First-principles data

Task: estimate the PBEsol result for the (110) surface of Fe4CoPt2Ni (space group P4mm) (5.7 Å film).
Answer: magnetic moment per atom 1.85 μ_B/atom

Q: What does r2SCAN give for tetragonal MgMnSi (space group P4/nmm, No. 129)?
A: The magnetic moment per atom is 0.84 μ_B/atom.

Task: estimate the PBEsol result for CoNi3 (space group C2/m).
Answer: magnetic moment per atom 0.87 μ_B/atom
In the lab, CoNi3 (alloy, Fm-3m) shows a saturation moment per atom of 0.9625 μB (magnetic induction).

Task: estimate the SCAN+rVV10 result for monoclinic Tl2ReCl2Br4 (001) (space group C2/m, No. 12) (slab thickness = 11.8 Å) (remark: not the ground state).
Answer: magnetic moment per atom 0.33 μ_B/atom

Q: What does BEEF-vdW give for monoclinic Hg2MnTcF12 (space group C2/m, No. 12) (remark: doubtful)?
A: The magnetic moment per atom is 0.19 μ_B/atom.

Q: What does PBEsol give for tetragonal EuPdGe3 (space group I4mm, No. 107)?
A: The magnetic moment per atom is 1.35 μ_B/atom.

Q: What does mBEEF give for hexagonal MnCuGa (space group P-62m, No. 189)?
A: The magnetic moment per atom is 1.25 μ_B/atom.

Task: estimate the PBEsol+SOC result for GdLuO3 (space group Pnma).
Answer: magnetic moment per atom 1.39 μ_B/atom

Q: What does B3LYP give for monoclinic Cs2KCr3Te6 (space group C2/m, No. 12)?
A: The magnetic moment per atom is 0.75 μ_B/atom.

Q: What does LC-ωPBE give for monoclinic GdBiSO2 (space group Cm, No. 8)?
A: The magnetic moment per atom is 1.40 μ_B/atom.

Task: estimate the PBEsol result for the (100) surface of Fe4Pt4Ni (space group I4/mmm) (4.0 Å film).
Answer: magnetic moment per atom 1.62 μ_B/atom

Task: estimate the PBEsol result for tetragonal Sc5CoGa4 (110) (space group P4/mmm, No. 123) (slab thickness = 4.5 Å).
Answer: magnetic moment per atom 0.00 μ_B/atom

Task: estimate the r2SCAN result for orthorhombic Mn6Co5Ge (space group Cmmm, No. 65).
Answer: magnetic moment per atom 2.21 μ_B/atom

Task: estimate the r²SCAN+rVV10 result for a freestanding sheet of rhombohedral CrMn3Te8 (space group R-3m, No. 166) (thickness of 2 layers).
Answer: magnetic moment per atom 0.97 μ_B/atom

Task: estimate the r²SCAN+rVV10 result for gamma-MnO2 (001) (space group C2/m, No. 12) (slab thickness = 6.0 Å) (remark: not the ground state).
Answer: magnetic moment per atom 1.00 μ_B/atom

Q: What does r2SCAN give for hexagonal TiCo3 (10-10) (space group P6_3/mmc, No. 194) (slab thickness = 10.9 Å) (remark: doubtful)?
A: The magnetic moment per atom is 0.80 μ_B/atom.

Task: estimate the r2SCAN result for MnFeGe (space group Cmcm) (remark: doubtful: this method may have relaxed the cell to another structure than the given one).
Answer: magnetic moment per atom 1.77 μ_B/atom

Q: What does PBEsol give for tetragonal Fe2AgAl3 (110) (space group P4/mmm, No. 123) (slab thickness = 8.1 Å)?
A: The magnetic moment per atom is 0.42 μ_B/atom.

Task: estimate the r2SCAN result for the (001) surface of CoNi2 (space group C2/c) (12.0 Å film).
Answer: magnetic moment per atom 1.12 μ_B/atom

Q: What does HSE06 give for rhombohedral CoAg2Al2 (11-20) (space group R3m, No. 160) (slab thickness = 8.4 Å)?
A: The magnetic moment per atom is 0.38 μ_B/atom.

Task: estimate the HISS result for monoclinic Fe8Al2Si (100) (space group C2/m, No. 12) (slab thickness = 15.0 Å).
Answer: magnetic moment per atom 1.96 μ_B/atom

Task: estimate the PBEsol result for tetragonal MnFe2CoNi2 (110) (space group P4mm, No. 99) (slab thickness = 3.5 Å).
Answer: magnetic moment per atom 2.11 μ_B/atom

Task: estimate the LDA result for triclinic Ir3Co4 (space group P-1, No. 2).
Answer: magnetic moment per atom 0.49 μ_B/atom

Q: What does r2SCAN give for RhNi3 (space group P63/mmc)?
A: The magnetic moment per atom is 0.84 μ_B/atom.